DFT (PBE) gives a neutral hydrogen self-interstitial in NaH6TeO6F (R3) (30-atom simulation cell, with respect to the elemental phases) (remark: doubtful) an energy of formation of 0.2 eV.

DFT (PBE) gives tantalum incorporated on the niobium sublattice in NbWAl10 (P312) (on 1 of 4 sublattice sites) a unit-cell edge length a of 4.951 Å, a unit-cell edge length c of 8.981 Å, a mean distance between the dopant and its 12 nearest neighbours of 2.832 Å and a relative variation of the volume per atom of -0.007 %.

WC predicts that Ti3CoPd2Ge3(010) surface (Amm2) (d_slab = 11.5 Å) has an E_vac − EF of 3.7 eV.

DFT (r2SCAN) predicts that TiSiGe (Fdd2) has a mean atomic volume of 15 Å3/atom.

DFT (PBE) gives Ga3PAsSb(11-20) surface (P3m1) (d_slab = 4.1 Å) a mean nearest-neighbour distance of 2.420 Å, a z_max − z_min of the slab's atomic positions of 3.029 Å and a shortest interatomic distance d_min of 2.317 Å.

DFT (PBE) gives Cr4Mo3WN8 (P-3m1) (remark: doubtful) an electronic density of states near the Fermi level (within about 0.4 eV) of 0.677 states/eV per atom.

DFT (PBEsol) gives a neutral aluminum vacancy in wurtzite AlN (P63mc) (N-rich chemical potentials, 36 atoms per supercell, biaxial ε∥ = -0.5% in (0001)) an energy of formation of 6.6 eV.

HSEsol predicts that a sheet of ScHO2 (Cmc21) (1 layer) has a calculated minimum vertical band gap of 5.336 eV.

PET-OMAD-S (machine-learned potential) predicts that InAlS3 (Cc) has a bulk modulus B0 of 26 GPa.

MACE-MPA-0 (machine-learned potential) gives Fe5PtNi4 (Pmmm) a Hill shear modulus of 83.08 GPa, a VRH Young's modulus of 216.6 GPa, a νH of 0.304, a longitudinal sound velocity vl (polycrystalline) of 5.482 km/s, a transverse acoustic velocity vT in polycrystalline form of 2.910 km/s and a Debye temperature from elastic wave velocities of 422.9 K.

DFT (r2SCAN) predicts that a sheet of MoSeTe (remark: doubtful) has an ionization potential of 4.9 eV.

DFT (PBE) predicts that V2RhCoGe2(100) surface (Pmn21) (d_slab = 7.4 Å) (remark: doubtful: it includes the strain energy of another functional's geometry) has an E_surf of 1.9 J/m2.

r²SCAN+rVV10 gives chromium incorporated on the molybdenum sublattice in TaMoS4 (P-6m2) ((0001)-oriented, in-plane biaxial strain of +1%, 1 of 4 sites doped) (remark: doubtful: the cells may differ in a second way, such as a distortion that only some of them made, so their differences needn't come from the stated change) an electronic density of states near the Fermi level (within about 0.4 eV) of 0.313 states/eV per atom.

DFT-LDA predicts that a neutral Zn vacancy (site 2 of 3) in 6H-ZnS (P63mc) (36-atom cell) has a mean outward relaxation of the nearest neighbours around the defect of -0.102 Å and a maximum atomic displacement in the host lattice of 0.134 Å.

PBE+D3(BJ) gives a neutral Mo vacancy (site 1 of 2) in Mo3ReS8 (Imm2) (24-atom cell) an electronic density of states near the Fermi level (within about 0.4 eV) of 0.459 states/eV per atom.

DFT (PBEsol) gives MnP-type VS(001) surface (d_slab = 5.7 Å) a mean nearest-neighbour distance of 2.291 Å, a z_max − z_min of the slab's atomic positions of 4.733 Å and a shortest interatomic distance d_min of 2.258 Å.

DFT-LDA gives SiGeS2Se2 (P21/m) (remark: doubtful) an electronic density of states near the Fermi level (within about 0.4 eV) of 0.189 states/eV per atom.

DFT (PBE) predicts that baddeleyite-type TiO2(001) surface (d_slab = 7.5 Å) has a conduction band minimum below the vacuum level of 4.8 eV. Experimentally, TiO2 (rutile, P42/mnm) has an electron affinity of 4 eV (single crystal, vacuum-reduced n-type, derived using Au work function 4.9 eV, Au Schottky barrier height).

DFT-LDA gives a 2D slab of WMoSe4 (Pmmn) (1-layer) a conduction band minimum below the vacuum level of 4.0 eV.

DFT (r2SCAN) predicts that C54-TiSi2 has a unit-cell edge length a of 4.785 Å, a b lattice parameter of 8.239 Å and a unit-cell edge length c of 8.519 Å. Experimentally, it has a = 4.8, b = 8.268, c = 8.552 Å (diffraction, on the paper's own axes).

DFT (PBEsol) gives a 2D slab of SnPtS4 a conduction band minimum below the vacuum level of 4.8 eV.

DFT (PBE) predicts that a 2D slab of ScGe2SbSe5 (remark: doubtful) has a conduction band minimum below the vacuum level of 4.1 eV.

DFT (PBE) predicts that CuCr2Se4 (Fd-3m) has an E_f of -0.5 eV per atom.

DFT-LDA predicts that a neutral Al-on-Si antisite in Al2SiO5 (Cmcm) (48-atom cell) (remark: doubtful: the moment doesn't fit the electron count, so bands are partly filled on this k-mesh) has a net spin magnetic moment per cell of 0.842 Bohr magnetons and a largest local spin magnetic moment μ_spin of 0.207 Bohr magnetons.